When cubic spinel In2CdO4 is calculated with r²SCAN+D4, the calculated Eg^dir is 1.664 eV.

We ran RS-DDH on Sr2Ta2O7 (Cmcm) (at 20 GPa) and found that its calculated Eg^dir is 4.682 eV. In experiments on Sr2Ta2O7 (Cmcm) at ambient pressure, the band gap is 4.6 eV.

We ran r2SCAN meta-GGA on Zn4BeSeTe4 (Imm2) (+1.5% biaxial strain in (001), no Poisson relaxation) and found that its calculated Eg^dir is 1.843 eV.

When Hf3Si5C8 (P3m1) is calculated with rev-vdW-DF2, the calculated Eg^dir is 0.656 eV.

We ran HLE16 on Pb2HfZrO6 (P1) and found that its calculated Eg^dir is 4.068 eV.

We ran r²SCAN+rVV10 on CdGa2O4 (Fd-3m) (on the lattice of ZnGa2O4) and found that its calculated Eg^dir is 3.057 eV. Experimentally, unstrained CdGa2O4 (Fd-3m) has a band gap of 3.5 eV (powder, diffuse reflectance).

We ran r²SCAN0 on GaIn3Se3S (Cm) (external pressure of 6 GPa) and found that its calculated Eg^dir is 2.275 eV.

We ran sX-LDA on Xe (P6_3/mmc) (external pressure of 3 GPa) and found that its calculated Eg^dir is 7.176 eV. Experiment gives Xe (Fm-3m) at ambient pressure a band gap of 9.3 eV (exciton series limit in absorption and reflection).

When SrSc2ZrO6 (P-3m1) is calculated with ωB97X, the calculated Eg^dir is 10.03 eV.

We ran HISS on rutile SnO2 (P4_2/mnm) (+1.5% biaxial strain in (100), no Poisson relaxation) and found that its calculated Eg^dir is 3.978 eV, its strain energy is 9.067 meV per atom and its avg. in-plane stress (+ = tension) is 7.985 GPa. As measured, SnO2 (P42/mnm) has a band gap of 3.5 eV (n-type electrode).

We ran DFT (PBEsol) on AlIn4P5 (Imm2) (in the In4AlAs5 lattice) and found that its calculated Eg^dir is 0.376 eV. Measurements on Al0.2In0.8P (P63mc) find a band gap of 1.8 eV (nanostructure, 300 K, broad cathodoluminescence peak assigned to the shell).

When half-Heusler PtTiGe (+3% biaxial strain in (110), no Poisson relaxation) is calculated with HSE06 hybrid DFT, the calculated Eg^dir is 2.294 eV.

We ran rSCAN on ZnRb2GeS4 (I-42m) and found that its calculated Eg^dir is 3.306 eV.

When BeBaSbH (P3m1) is calculated with r²SCAN0, the calculated Eg^dir is 3.533 eV.

When InAlN2 (P3m1) (at 2 GPa) is calculated with HSE06 hybrid DFT, the calculated Eg^dir is 2.136 eV. Measurements on Al0.5In0.5N (alloy, wurtzite, P63mc) find an optical gap of 2.56 eV (film, sputtered on sapphire, degenerate n-type 10^20-10^21 cm-3, Burstein-Moss shifted).

We ran HSE06 hybrid DFT on B5N3PAs (Imm2) (+4.5% (100) biaxial strain) and found that its calculated Eg^dir is 1.008 eV.

When Ca2SCl2 (P-3m1) is calculated with HSE06+D3(BJ), the calculated Eg^dir is 5.383 eV and the harmonic mean of the directional hole effective masses is 0.941 mₑ.

We ran HSE06 hybrid DFT on NbKO3 (P4mm) and found that its calculated Eg^dir is 3.908 eV.

We ran HSE06 hybrid DFT on AlZn2AuTe4 (I-42m) (in the AgZn2AlTe4 lattice) and found that its calculated Eg^dir is 1.550 eV.

When Ga3NP2 (Imm2) (in the Al3NP2 lattice) is calculated with HSEsol, the calculated Eg^dir is 1.218 eV.

We ran HSE06 hybrid DFT on Na2Pd3O4 (Immm) (-2% uniaxial strain along [001]) and found that its calculated Eg^dir is 1.982 eV, its strain energy is 1.727 meV per atom and its axial stress under uniaxial loading (tensile positive) is -2.324 GPa.

We ran HSE12 on Al2InN3 (P-3m1) (uniaxially strained by +1.6% along [11-20], zero transverse strain) and found that its calculated Eg^dir is 4.420 eV.

We ran DFT (PBEsol) on cubic Cu3N (remark: doubtful: the gap is so narrow that the bands may be crossed or inverted) and found that its calculated Eg^dir is 0.591 eV. As measured, Cu3N (Pm-3m) has a smallest direct gap of 2.21 eV (film, deposited in pure N2 at 3.5 Pa, Tauc plot).

We ran r²SCAN+D3(BJ) on tetradymite-type Bi2Te2Se (R-3m) (+1.5% uniaxial strain along [1-100]) and found that its calculated Eg^dir is 0.468 eV. Experiment gives unstrained Bi2Te2Se (kawazulite, rhombohedral tetradymite-type, R-3m) a band gap of 0.3 eV (single crystal, 295 K, infrared reflectance with Kramers-Kronig analysis).

When Br3F (Cmc2_1) (external pressure of 4 GPa) is calculated with DFT (PBEsol), the calculated Eg^dir is 1.587 eV.

We ran LC-ωPBE on PtRb2 (Fm-3m) and found that its calculated Eg^dir is 6.257 eV.

We ran HSE06 hybrid DFT on Al2TeSe4 (I4/m) (+2% biaxial strain in the (001) plane, other dimensions held) and found that its calculated Eg^dir is 2.649 eV.

We ran HSEsol+SOC on Sr2OI2 (Ibam) (+2% (100) biaxial strain) and found that its calculated Eg^dir is 3.992 eV.

We ran HSEsol on YTeCl (P4/nmm) and found that its calculated Eg^dir is 1.182 eV.

When chalcostibite CuSbS2 (Pnma) (-1.5% biaxial strain in the (001) plane, other dimensions held) is calculated with r²SCAN0, the calculated Eg^dir is 2.579 eV. Experiment gives unstrained CuSbS2 (orthorhombic chalcostibite, Pnma) a smallest direct gap of 1.41 eV (powder, UV-VIS-NIR diffuse reflectance).

We ran DD-RSH-CAM on AlSc2N3 (Immm) (+3.6% [010] uniaxial strain) and found that its calculated Eg^dir is 3.197 eV.

When ScInGaN3 (P3m1) (-0.75% uniaxial strain along [0001]) is calculated with HSE06 hybrid DFT, the calculated Eg^dir is 2.957 eV.